Calculated properties

antifluorite Rb2S (space group Fm-3m) by HSE06 hybrid DFT → computed E_g^dir 3.26 eV
gamma-tungsten(VI) oxide, on the r2SCAN structure by QSGW → computed E_g^dir 4.12 eV; vs experiment: smallest direct gap = 3.5 eV (direct optical gap, photoelectrochemical)
orthorhombic holmium cobaltite by revTPSS (remark: 4f levels left out) → computed E_g^dir 0.67 eV
K3SmGa3B12S12I (space group P6322) by AM05 (remark: 4f levels left out) → computed E_g^dir 2.49 eV; vs experiment: optical gap = 2.35 eV (diffuse reflectance)
Li2SO4·H2O (space group P21), on the r2SCAN structure by CAM-B3LYP → computed E_g^dir 10.85 eV
vacancy-ordered double perovskite cesium tin(IV) bromide by DFT-LDA → computed E_g^dir 0.95 eV
CdI2-type magnesium iodide by HSE06+D3 → computed E_g^dir 4.87 eV
Cs3Bi2I6Cl3 (space group P-3m1) by HSEsol → computed E_g^dir 2.64 eV; vs experiment: optical gap = 2.07 eV
CsSbSe2 (space group P21/c) by r2SCAN, corrected for spin-orbit coupling → computed E_g^dir 1.72 eV
Cs2Ag2TiS4 (space group P42/mcm), on the r2SCAN+rVV10 structure by DD-r2SCANH with spin-orbit coupling → computed E_g^dir 3.54 eV
CsTbCdSe3 (space group Cmcm) by SCAN (remark: 4f levels left out) → computed E_g^dir 2.59 eV; vs experiment: band gap = 2.67 eV (single crystal, (010) face)
zirconium triselenide (space group P21/m), on the r2SCAN+rVV10 structure by DD-r2SCANH with spin-orbit coupling → computed E_g^dir 1.39 eV
ordered GaSn0.5Ge0.5S3 (space group Fdd2) by r2SCAN meta-GGA → computed E_g^dir 1.41 eV
Ca10Ge16B6O51 (space group Pba2), on the r2SCAN structure by HSE06 with spin-orbit coupling → computed E_g^dir 5.01 eV
bixbyite indium(III) oxide by r2SCAN+rVV10 → computed E_g^dir 1.65 eV; vs experiment: band gap = 2.7 eV
cubic rubidium hexabromostannate by HSE06, corrected for spin-orbit coupling → computed E_g^dir 2.45 eV
CdSc2S4 (space group Fd-3m), on the r2SCAN structure by HSE06 with spin-orbit coupling → computed E_g^dir 1.94 eV; vs experiment: band gap = 2.3 eV (spinel)
TlTaS3 (space group Pnma), on the r2SCAN structure by r2SCAN0 → computed E_g^dir 1.94 eV; vs experiment: band gap = 0.78 eV (chain structure of edge-sharing double octahedra, powder, optical measurement)
K2FeGe3Se8 (space group P21) by r2SCANh → computed E_g^dir 2.02 eV; vs experiment: band gap = 1.95 eV (monoclinic)
molybdenum diiodide (space group Cmce) by PBE0 (remark: it relaxed far from the starting structure) → computed E_g^dir 3.36 eV
OsAl2 (space group I4/mmm) by HSE06+D3 → computed E_g^dir 2.17 eV
CeWO4Cl (space group Pc), on the r2SCAN+U structure by PBE0 → computed E_g^dir 3.68 eV
barium hexaboride (space group Pm-3m), on the r2SCAN structure by HSE06 hybrid DFT → computed E_g^dir 0.39 eV
jalpaite (Ag3CuS2) by HSE06+D3 → computed E_g^dir 0.80 eV; vs experiment: band gap = 1.05 eV (tetragonal, 298 K, direct, approximate value)